According to HSE06@PBE, the (001) surface of Hf2S3O (P21) (6.6 Å film) has a theoretical min. direct gap of 2.693 eV.
At the rigid-ion Morse (force field) level, α-PbO2-type GeO2 (Pbcn) shows an atomic volume of 9.3 A^3/atom. As measured, GeO2 (P42/mnm) has a volume of 9.26 Å³/atom (diffraction).
According to GGA-PBEsol, a (10-10)-oriented C2MnNb surface (#194) (4.9 Å film) (remark: doubtful) has a theoretical band-gap energy of 0.00 eV.
At the DFT-LDA level, a (1 0 0)-oriented AuSi3Sr surface (#107) (6.6 Å film) shows a DOS near EF (about ±0.2 eV) of 0.488 states/eV per atom.
According to SevenNet-0 (machine-learned potential), a neutral V_Sn center in cassiterite (O2Sn) (24-atom cell, O-rich) has a formation energy of 6.57 eV.
At the revPBE level, a (11-20)-oriented WC-type NNb surface (#187) (5.9 Å film) shows a theoretical band-gap energy of 0.00 eV. Experiment gives bulk NNb (phase not stated) a band gap of 0 eV (a metal, no gap).
At the GGA-PBE level, a neutral V_O center (site 4 of 7) in Mg3O7Zn4 (#160) (42-atom cell) shows an average outward displacement of the defect's nearest neighbors of -0.067 Å and a largest displacement of a host atom of 0.289 Å.
At the GGA-PBEsol level, a neutral W interstitial in HfWO5 (Pm) (28-atom cell, from the pure elements) shows a formation energy of 1.90 eV.
According to PBE+D3, fcc Cu has a DOS near EF (about ±0.4 eV) of 0.283 states/eV per atom.
According to r²SCAN, a N_C center (next to 2 Mo and 4 Ti) in CMoTi (#119) (25% N) has a unit cell dimension a of 4.243 Å, a unit cell dimension c of 8.519 Å, a mean dopant-site bond length (CN = 6) of 2.074 Å and a change in average atomic volume of -1.283 %.
According to HSE06@PBE, a neutral V_S center in CdPbSSe (#160) (28-atom cell) has a theoretical largest eigenvalue gap in the neighborhood of the Fermi level of 0.832 eV.
According to GGA-PBE, a neutral H_i center in HfO8Sn3 (#65) (24-atom cell) has a largest displacement of a host atom of 0.332 Å.